orthorhombic BaSiN₂ [No. 62] by HSE06 → computed band gap 3.01 eV [expt.: BaSiN2 (Cmce): optical gap 4.1 eV (roughly, at an unstated temperature)]
monoclinic C₁₂H₁₈O₅ [No. 7] by HSE06 → computed band gap 4.70 eV
monoclinic C₁₅H₁₈ClNO₄S [No. 4] by HSE06 → computed band gap 4.96 eV
Mg2Ni2Ga [C2/c] by r²SCAN → computed band gap 0.00 eV
NaPrP2S6 [P21/c] by HSE06 (remark: 4f levels left out) → computed band gap 3.82 eV
orthorhombic Co₂Pd₆Cu [No. 69] by r²SCAN → computed band gap 0.00 eV
orthorhombic KHoMo₂O₈ [No. 60] by HSE06 (remark: 4f levels left out) → computed band gap 4.99 eV
monoclinic Rb₂LaPuTe₄ [No. 10] by HSE06 → computed band gap 1.74 eV
Hg2VO3(AsO4) [Cm] by HSE06 → computed band gap 3.00 eV
AgTiF5 [Immm] by HSE06 → computed band gap 3.37 eV
monoclinic Ca₂Cu₇Zn₃ [No. 10] by r²SCAN → computed band gap 0.00 eV
Tl2TeBr6 [P4/mnc] by HSE06 → computed band gap 2.63 eV [expt.: optical gap 2.06 eV (optical)]